Rh5In6(001) surface [Immm], 20.3 Å film | r²SCAN | electron work function: 4.46 eV
LuRhSn(10-10) surface [P-62m], 6.5 Å film | r²SCAN | electron work function: 3.74 eV
BaAg2VS4(010) surface [I222], 3.5 Å film | LDA+SOC (remark: doubtful: it includes the strain energy of another functional's geometry) | surface formation energy: 0.40 J m⁻²
Y3Pd2Al7 [R-3m], Pd-site Cd (CdPd), 1 in 8 | GGA-PBEsol | mean density of states in a window of roughly ±0.4 eV centred on EF: 0.475 states/eV per atom
Ba2Mg3Zn [R-3m] | OFR2 | mean density of states in a window of roughly ±0.4 eV centred on EF: 0.918 states/eV per atom
Mg8In [I4/mmm], neutral vacant Mg site (VMg) (next to 2 In and 10 Mg), 27-atom cell, Mg-rich | MACE-MPA-0 (machine-learned potential) | defect formation enthalpy ΔHf: 0.66 eV
2H-YCuO2 [P63/mmc], Cu-site Ag (AgCu), 1 in 8 | DD-r2SCANH | calculated widest band gap in the vicinity of the Fermi level: 4.421 eV | calculated energy separation between the highest filled and lowest empty states: 4.421 eV [expt.: undoped YCuO2 (phase not stated): optical gap = 3.5 eV]
Zr2TiSe6 [P-31m], 2D sheet, 2 layers | r2SCAN+D3(BJ) | calculated band-gap energy: 0.40 eV
Rh2Al5 [P63/mmc] | BLYP (remark: doubtful: it includes the strain energy of another functional's geometry) | formation enthalpy: -0.77 eV atom⁻¹
K2NiF6 [Fm-3m] | MS1 (remark: doubtful: it includes the strain energy of another functional's geometry) | formation enthalpy: -2.31 eV atom⁻¹ [expt.: formation enthalpy = -2.261 eV per atom (at 298 K, by solution calorimetry)]
CoCu2Al4 [C2/m] | HSE | mean density of states in a window of roughly ±0.4 eV centred on EF: 0.315 states/eV per atom
MnCo2 [Cmcm], (001) surface, 5.8 Å film | PBEsol+DMFT | calculated band-gap energy: 0.00 eV
Y3ScAl4(110) surface [P4/mmm], 4.9 Å film | HSEsol | mean density of states in a window of roughly ±0.2 eV centred on EF: 0.559 states/eV per atom
GaAl3N2P2(010) surface [Cm], 5.2 Å film | r²SCAN | mean distance to the closest neighbouring atom: 1.969 angstrom | slab thickness between the outermost nuclei: 4.333 angstrom | separation of the closest pair of atoms: 1.798 angstrom
LaTaGe, (100)-oriented film, about 8 Å thick (on the ordered crystal's own axes), with Sc for the outermost La | GGA-PBEsol | mean distance to the closest neighbouring atom: 2.754 angstrom | thickness excluding van der Waals radii: 6.224 angstrom | separation between a replacement atom and the closest atom in the rest of the thin film: 2.806 angstrom
LaIr2SnSb [P4/nmm], (100) surface, 4.4 Å film | TM (remark: doubtful: it includes the strain energy of another functional's geometry) | surface formation energy: 1.16 J m⁻²
Hf2S3Se [P21/m], 2D sheet, 3 layers | HSE06+D3 | mean distance to the closest neighbouring atom: 2.552 angstrom | thickness excluding van der Waals radii: 15.38 angstrom | avg. interlayer spacing: 6.173 angstrom
CoPt2(100) surface [I4/mmm], 5.4 Å film | GGA-PBEsol | electron work function: 5.19 eV
YScPt2Ag2 [Pm] | HSE | mean density of states in a window of roughly ±0.4 eV centred on EF: 0.412 states/eV per atom | energy of mixing ΔE_mix (reference states: YPtAg and ScPtAg, both in space group Cmcm): 19.60 meV/atom
Sc8Bi3AsTe4 [R-3m] | OFR2 | mean density of states in a window of roughly ±0.4 eV centred on EF: 0.546 states/eV per atom
BaSr2Ag6 [P6/mmm], Ag-site Li (LiAg), 1 in 18 | r²SCAN | energy of substitution: 0.28 eV
Zr2PdGe2(100) surface [P4/mbm], 6.6 Å film | r2SCAN+D3(BJ)-ATM (remark: doubtful: the average over energy may be far from the value at the Fermi level itself, and can even change the other way) | mean density of states in a window of roughly ±0.2 eV centred on EF: 0.516 states/eV per atom
SrYAuSe3(010) surface [P21/m], 8.2 Å film | HSE | surface formation energy: 0.47 J m⁻²
MgSc2Mn(110) surface [P4/mmm], 6.7 Å film | GGA-PBEsol | electron work function: 3.57 eV